Q: What does DFT (r2SCAN) give for the (211) surface of TiTa2B2 in P4/mbm?
A: The surface formation energy is 3.21 J m-2.

Q: What does DFT (r2SCAN) give for Ga3AlSb4 in P-43m, cubic?
A: The shear modulus μ is 34 GPa and the E-modulus is 84 GPa.

Q: What does G0W0 with the Bethe-Salpeter equation (from r2SCAN) give for Te2SeO7 in Pmn21 (remark: estimated for the indirect exciton, with the direct one at 4.64 eV)?
A: The computed G0W0+BSE optical gap is 4.54 eV.

Q: What does DFT (r2SCAN) give for the (110) surface plane of Nb in Im-3m, cubic (remark: on (110), with the saddle 0.48 eV below the gas)?
A: The energy barrier for dissociating gaseous H2O on the surface (r²SCAN) is 0.00 eV.

Task: estimate the DFT (r2SCAN) result for the (112) surface plane of TiNiGe in Pnma, orthorhombic (treated as non-magnetic).
Answer: workfunction 4.54 eV

Q: What does hybrid DFT (HSE06) give for Ba2VN3 in Cmce, orthorhombic?
A: The computed smallest direct gap is 2.40 eV and the computed band gap in the presence of spin-orbit coupling is 2.40 eV.

Q: What does DFT (r2SCAN) give for the (110) surface plane of NdB6 in Pm-3m, cubic?
A: The workfunction is 3.72 eV.
In the lab, the (110) surface of NdB6 (Pm-3m) shows a work function of 3.16 eV (single crystal, (110) face, 295 K, photoemission).

Task: estimate the r2SCAN+rVV10 result for Ti3NbPb2C2 in P3m1, trigonal.
Answer: cell volume per atom 15.6 Å3/atom

Q: What does DFT (r2SCAN) give for Cd3O2(SO4) in P-1, triclinic?
A: The shallow-donor binding energy in the hydrogenic effective-mass approximation is 70.0 meV, the orbit radius of a donor electron in the hydrogenic model is 10.8 Å and the static permittivity εs in the screened Coulomb potential of a point charge is 9.9.

Q: What does r2SCAN+rVV10 give for the (110) surface of tetragonal CsPb2Cl5 in I4/mcm?
A: The surface formation energy is 0.30 J m-2.

Task: estimate the QSGW result for Hg2Cd2ZnTe5 in I-4m2, tetragonal.
Answer: computed energy gap 1.23 eV

Q: What does DFT (r2SCAN) give for SrLa4Si3O13 in P-3, trigonal?
A: The cell volume per atom is 14.1 Å3/atom.

Q: What does a fit to the RPA's screening (on r2SCAN's bands) give for ThOS in P4/nmm, tetragonal?
A: The reciprocal screening length is 1.41 Å⁻¹.

Task: estimate the r2SCAN, against HSE06's band edges result for the Rh_Ti defect in TiSnO4 in Cmmm, orthorhombic.
Answer: donor ionization energy ΔED from the conduction band edge 2.12 eV, energy of the defect's acceptor level (E_VBM = 0) 1.88 eV and min(ET − EV, EC − ET) for the deepest defect level 1.52 eV

Task: estimate the r2SCAN+rVV10 result for BaGe(PO4)2 in P-3.
Answer: magnetic moment 0.00 μB per atom

Q: What does DFT (r2SCAN) give for Ag24InSn7 in Imm2?
A: The computed energy gap is 0.00 eV.

Q: What does r2SCAN+rVV10 give for Cu2PdTe6 in P21/c, monoclinic?
A: The shear modulus μ is 12 GPa and the E-modulus is 30 GPa.

Q: What does DFT (r2SCAN) give for the (310) surface plane of La3SiCl3 in I4132, cubic?
A: The surface formation energy is 0.53 J m-2.

Q: What does DFT (r2SCAN) give for TbPd5Sb in P4/mmm?
A: The bulk modulus B0 is 137 GPa.

Task: estimate the rev-vdW-DF2 result for TbSeBr in Pmmn, orthorhombic (remark: 4f levels left out).
Answer: computed energy gap 2.22 eV

Q: What does DFT (r2SCAN) give for ZrCuZn5 in P4/mmm?
A: The shear modulus μ is 55 GPa and the E-modulus is 141 GPa.

Q: What does r2SCAN+rVV10 give for CuCdAlS3 in Cm, monoclinic?
A: The shear modulus μ is 27 GPa and the E-modulus is 72 GPa.

Task: estimate the DFT (r2SCAN) result for Cu7Zn4Ge in P1.
Answer: cell volume per atom 12.4 Å3/atom

Q: What does DFT (r2SCAN) give for the (101) surface plane of La3B2N4 in Immm, orthorhombic?
A: The surface formation energy is 1.33 J m-2.

Q: What does DFT (r2SCAN) give for MnNi4 in I4/m?
A: The cell volume per atom is 11.1 Å3/atom.

Task: estimate the DFT (r2SCAN) result for La16Pd31B32C16Bi in I-42m, tetragonal.
Answer: formation energy -0.55 eV per atom

Task: estimate the DFT (r2SCAN) result for the (111) surface plane of Heusler Rh2NiSn.
Answer: surface formation energy 1.80 J m-2

Task: estimate the DFT (r2SCAN) result for Zr3FeSi3 in C2/m, monoclinic.
Answer: formation energy of the most stable exchange antisite pair 1.80 eV

Q: What does DFT (r2SCAN) give for AcCuIn4 in Cmcm, orthorhombic?
A: The bulk modulus B0 is 60 GPa.

Task: estimate the r2SCAN+rVV10 result for Cs8K8Pb15RhCl48 in P-1, triclinic.
Answer: shear modulus μ 8 GPa and E-modulus 21 GPa

Task: estimate the DFT (LDA) result for Cr2AlC MAX phase.
Answer: formation energy -0.24 eV per atom

Task: estimate the the study of a defect (r2SCAN, against HSE06's band edges, with one trapped carrier's self-interaction removed) result for the Be_i defect in Zn2TiO4 in Imma, orthorhombic.
Answer: defect formation enthalpy at mid-gap EF under the growth conditions most favourable to the defect -0.14 eV and interstitial formation energy at mid-gap (elemental reference) -2.82 eV